Simulation summary

trigonal BaCdSbH (P3̄m1, No. 164) | HSE06 | theoretical direct gap E_g^dir 1.37 eV
Rb2Pt (P63/mmc) | HSE06 | theoretical direct gap E_g^dir 2.34 eV
Pb2(CN2)S (R-3m) | HSE06 | theoretical direct gap E_g^dir 1.91 eV
orthorhombic CsN₃·H₂O (Pnma, No. 62) | HSE06 | theoretical direct gap E_g^dir 5.51 eV
cubic KNaO (F4̄3m, No. 216) | r2SCAN | theoretical direct gap E_g^dir 2.56 eV
monoclinic CaB₂N₂H₁₀ (C2, No. 5) | r2SCAN+rVV10 | theoretical direct gap E_g^dir 4.77 eV
orthorhombic Zn₂BeO₃ (Cmc2₁, No. 36) | HSE06 | theoretical direct gap E_g^dir 3.94 eV | ρ 5.26 g/cm³ | decomposition energy (negative if stable) 28 meV per atom
orthorhombic TeO₂ (Fdd2, No. 43) | HSE06 | theoretical direct gap E_g^dir 5.25 eV | theoretical electronic band gap E_g with SOC included 4.46 eV | ρ 5.39 g/cm³ | decomposition energy (negative if stable) 28 meV per atom; vs measured: TeO2 (alpha-TeO2 (paratellurite), P41212): smallest direct gap = 3.79 eV (powder, diffuse reflectance spectroscopy); TeO2 (amorphous): optical gap = 3.79 eV (bulk glass); TeO2 (α, P41212): density = 6.02 g/cm³
orthorhombic SnGeS₂ (Pmn2₁, No. 31) | HSE06 | theoretical direct gap E_g^dir 1.63 eV
orthorhombic Cs₂S (Pnma, No. 62) | HSE06 | theoretical direct gap E_g^dir 3.30 eV
monoclinic Na₄H(OH)₃ (Cm, No. 8) | r2SCAN | theoretical direct gap E_g^dir 4.75 eV
LiOCN (R3m) | HSE06+D3 | theoretical direct gap E_g^dir 6.56 eV | ρ 1.94 g/cm³ | decomposition energy (negative if stable) 142 meV per atom
rhombohedral Tl₃WO₃F₃ (R3, No. 146) | HSE06 | theoretical direct gap E_g^dir 4.76 eV
tetragonal CsHgCl₃ (P4/mbm, No. 127) | HSE06 | theoretical direct gap E_g^dir 2.24 eV
In3Al3Si5O16 (P1) | r2SCANh | theoretical direct gap E_g^dir 3.41 eV | ρ 3.26 g/cm³
rhombohedral Cs₄Na₃Ac₇O₁₄ (R3̄m, No. 166) | r2SCAN | theoretical direct gap E_g^dir 3.35 eV